Calculated properties

[PBEsol] NaHF2 (R-3m) (remark: without LO-TO splitting): top zone-centre optical mode = 1846 1/cm [measured: highest zone-centre phonon 1500 cm⁻¹ (A2u, HF2 asymmetric stretch, broad band, vibrational and neutron spectroscopy)]
[WC] trigonal ZrWC (P3m1, trigonal): cell volume per atom = 14 Å3/atom
[r²SCAN] scheelite-type CaMoO4 (I41/a) (remark: doubtful: it includes the strain energy of another functional's geometry): formation energy per atom = -2.8 eV atom⁻¹ [measured: formation enthalpy -369.5 kcal/mol (298 K)]
[PBEsol] trigonal YAlN2 (P3m1, trigonal): cell volume per atom = 14 Å3/atom
[PBEsol] WVGe2Si2 (P4/mmm): room-temperature resistivity = 19 μΩ-cm
[optB88-vdW] molybdenum: cell volume per atom = 16 Å3/atom [measured: volume 15.58 Å³/atom (diffraction)]
[PET-OMAD-S (machine-learned potential)] smithsonite (ZnCO3) (R-3c) (remark: without LO-TO splitting): top zone-centre optical mode = 1392 1/cm [measured: highest zone-centre phonon 1408 cm⁻¹ (powder, Raman)]
[PBEsol] L12 AuCu3 (Pm-3m, cubic), at a pressure of 8 GPa (remark: without LO-TO splitting): top zone-centre optical mode = 250 1/cm
[PBEsol] gallium antimonide, +2.4% biaxial strain in (001), no Poisson relaxation: mean nearest-neighbour (NN) spacing = 2.689 Å, minimum distance from Sb to its nearest neighbors = 2.689 Å, distance from antimony to the furthest atom in its first coordination sphere = 2.689 Å
[LDA] trigonal InAlN2 (P3m1, trigonal): calculated band gap = 1.1 eV [measured: Al0.5In0.5N (alloy, wurtzite, P63mc): optical gap 2.56 eV (film, sputtered on sapphire, degenerate n-type 10^20-10^21 cm-3, Burstein-Moss shifted)]
[GW (G0W0 from PBE)] rock salt magnesium selenide (Fm-3m, cubic): calculated band gap = 2.9 eV [measured: MgSe (zincblende, F-43m): band gap 4.0 eV]
[PBEsol] tetragonal TaAgCuAl (P4mm, tetragonal): lowest zone-center optical phonon frequency (negative if imaginary) = 107.2 1/cm, phonon contribution to the basal-plane electrical resistivity at 300 K = 9.326 μΩ-cm, phonon resistivity ρ_ph parallel to c at T = 300 K = 14.67 μΩ-cm, electronic MFP λ_e (T = 300 K) = 14.48 nm